K2NaCl3 [Cmmm]
functional: r2SCAN
formation energy per atom: -2.2 eV per atom

lutetium orthoaluminate [R3c]
functional: HSE06
calculated band gap: 7.0 eV

Cs7S4I8 [C222], gap: own, wavelength: 589, thickness: 500
functional: r2SCAN+rVV10 with independent particles and r2SCAN+rVV10's gap, where absorption reaches 1 per μm
remark: 0.64 eV above the gap
photon energy at which the absorption coefficient reaches 1 μm⁻¹: 2.53 eV

stannite Cu2ZnSiTe4 [I-42m]
functional: r2SCAN+rVV10
magnetic moment: 0.0 μ_B/atom

ordered KSn0.5Ge0.5H3 [P2_1/m]
functional: r2SCAN+rVV10
atomic volume: 17 Å³/atom

Na2Nb2O5F2 [I4_1md]
functional: HSE06
calculated band gap: 4.8 eV

AsSBr [Ama2]
functional: HSE06+D3
atomic volume: 29 Å³/atom

half-Heusler TiIrSb [F-43m], temperature: 300
functional: Boltzmann equation in r2SCAN
κ_l,avg at T = 300 K (r²SCAN): 22.6 W/(m·K)

LuY2Al [P4/mmm]
functional: PBEsol
formation energy per atom: -0.2 eV per atom

MnVN2 [P4/mmm]
functional: r2SCAN
largest atom-resolved magnetic moment: 3.26 Bohr magnetons
μ_0M_s: 0.00 T
absolute DOS spin polarization at E_F: 0.0 %
lowest energy among non-FM spin configurations, referenced to FM: -108 meV per magnetic atom

KNH2 [P21/m]
functional: vdW-DF3-opt2
atomic volume: 13 Å³/atom
experiment: volume 13.86 Å³/atom (diffraction)

Zn(OH)2 [P-3m1]
functional: r2SCAN+rVV10
electron band mass: 0.36 m_0

SrAg2Se2 [P-3m1]
functional: r2SCAN+rVV10
1/ε_∞ − 1/ε_0 entering the cooling rate: 0.0660

dibarium titanate [C2/m]
functional: r2SCAN
atomic volume: 18 Å³/atom
experiment: Ba2TiO4 (P21/c): volume 17.65 Å³/atom (diffraction)

NaAlSeS [Cc]
functional: r2SCAN
calculated band gap: 3.8 eV

Ni3H5 [R-3m]
functional: r2SCAN
ρ: 6.65 g/cm^3
E_compound − E_competing phases: 54 meV per atom
E_coh per atom: 3.17 eV per atom
DOS at E_F: 0.20 per eV per atom